DFT results

crystal	space group	case	functional	cell volume per atom [Å³/atom]	experimental value
Sc2MnRu3	P-3m1	-	PBEsol	14.7	-
trigonal CsSrBiBr₆	P3̄1c, no. 163	-	PBEsol	43.6	-
trigonal CV₂	P3̄m1, no. 164	-	PBEsol	10.6	CV2 (Pbcn): volume = 10.99 Å³/atom (diffraction)
monoclinic Ba₂LaNbO₆	C2/m, no. 12	+1.5% uniaxial deformation along [010]	PET-MAD-S 1.6 (machine-learned potential)	16.3	unstrained Ba2LaNbO6 (C2/m): volume = 15.61 Å³/atom (300 K, diffraction)
monoclinic In₂Si₂O₇ (indium disilicate)	C2/m, no. 12	(010)-plane biaxial strain: -3%	r²SCAN	11.7	unstrained In2Si2O7 (C2/m): volume = 11.89 Å³/atom (300 K, diffraction)
PtN2	Pa-3	+1% uniaxial strain along [001]	PET-OMat-S (machine-learned potential)	9.6	-
tetragonal SmCoSn	P4/nmm, no. 129	-	PBEsol	22.0	-
rhombohedral Ga₂Al₂N₃P	R3m, no. 160	(0001)-plane biaxial strain: -0.5%	PBEsol	12.7	-